Simulation summary

W19MoSi4 (Pmmm)
functional: DFT (r2SCAN)
volume: 15.3 Å3/atom

triclinic InCu$_5$Se$_4$ (P1)
functional: r2SCAN+rVV10
volume: 19.6 Å3/atom

AlPO4 (Fddd)
functional: r2SCAN+rVV10
volume: 20.6 Å3/atom
experiment: AlPO4 (P3121): volume = 12.89 Å³/atom (diffraction)

Ti7MnAl24 (Pm-3m)
functional: DFT (r2SCAN)
volume: 15.4 Å3/atom

triclinic Sn$_2$Cr$_2$S$_5$ (P-1)
functional: r2SCAN+rVV10
volume: 21.3 Å3/atom

YBi2SbTe6 (P21/c)
functional: r2SCAN+rVV10
volume: 34.7 Å3/atom

tetragonal Co$_2$Bi$_2$O$_5$ (I-4)
functional: r2SCAN+U+rVV10
volume: 15.2 Å3/atom

orthorhombic VNbS$_4$ (Pmma)
functional: r2SCAN+rVV10
volume: 18.8 Å3/atom